formula & space group & functional & result & experimental value \\
\hline
Ra2PbSn2S5 & Pc & HSE & computed least direct gap 2.08 eV & - \\
K2BaSnTe4 & I-42m & HSE & computed least direct gap 1.56 eV & - \\
NiLu2BaO5 & Immm & GGA-PBE & computed least direct gap 0.97 eV & - \\
GeI2 & R-3m & HSE & computed least direct gap 2.63 eV & GeI2 (P-3m1): band gap 2.59 eV (optical measurement) \\
KNO2 & P21/c & HSE & computed least direct gap 4.56 eV & - \\
AgLuTe2 & P21/m & HSE & computed least direct gap 1.78 eV & - \\
Tl4CsBrF4 & Cmmm & HSE & computed least direct gap 3.66 eV & - \\
CaMoO6Se & P21 & HSE & computed least direct gap 4.97 eV & - \\
Al2MgSe4 & I-4 & GGA-PBE & computed least direct gap 2.60 eV & - \\
HgCsF3 & P4/mmm & HSE & computed least direct gap 5.20 eV & - \\
TaLaO4 & I41/amd & HSE & computed least direct gap 6.15 eV & - \\
1T-ZrS2 & - & HSE & computed least direct gap 2.59 eV & - \\
rhombohedral FeF3 & R-3c & r2SCAN+U+rVV10 & computed least direct gap 4.10 eV & - \\
TiBaS3 & Cc & HSE & computed least direct gap 0.59 eV & TiBaS3 (hexagonal, P63cm): band gap 0.3 eV (approximate value) \\
PbTlI3 & Cmcm & GGA-PBE & computed least direct gap 2.17 eV & band gap 2.3 eV \\
chalcopyrite InCuSe2 & - & HSE & computed least direct gap 0.84 eV; density 5.61 g/cm³ & band gap 1.04 eV (chalcopyrite), density 5.77 g/cm³ (chalcopyrite) \\